Computed values

TiCu (R3̄m, no. 166) by EAM (force field) (remark: doubtful: it relaxed to a cell whose proportions differ from the given one's by over 8%) → atomic volume 15.0 Å3/atom; vs measured: TiCu (P4/mmm): volume 14.08 Å³/atom (diffraction)
LiFeAsO4 (Pnma), on the lattice of LiFePO4 by DFT-LDA → magnetic moment per atom 0.57 μ_B/atom
HfTi₂SiO₈ (Pm, no. 6), -1.5% uniaxial strain along [010] by r2SCAN meta-GGA → me* 1.17 m_e
AgCu₂Sn (Amm2, no. 38), +1.5% biaxial strain in the (100) plane by DFT (PBEsol) → cell length a 4.296 Å, unit cell dimension b 5.745 Å, length of lattice vector c 10.10 Å, theoretical density 9.425 g/cm^3, mean NN distance 2.674 Å, minimum first-shell coordination distance d_min of Cu 2.611 Å
rhombohedral tungsten disulphide by GFN1-xTB (tight binding) → elastic constant C33 75.99 GPa, elastic constant C44 14.38 GPa
SrTi₂HfO₆ (R32, no. 155) by DFT (PBE) → ΔEf -2.93 eV atom⁻¹
AgAlTe₂ (silver aluminium telluride) (Pm, no. 6), +1.5% uniaxial strain along [100] by DFT (PBEsol) → E(ε) − E(0) 0.430 meV/atom, applied uniaxial stress (σ > 0 for tension) 0.251 GPa
Bi3SbTe6, sheet by r2SCAN meta-GGA → EA 4.20 eV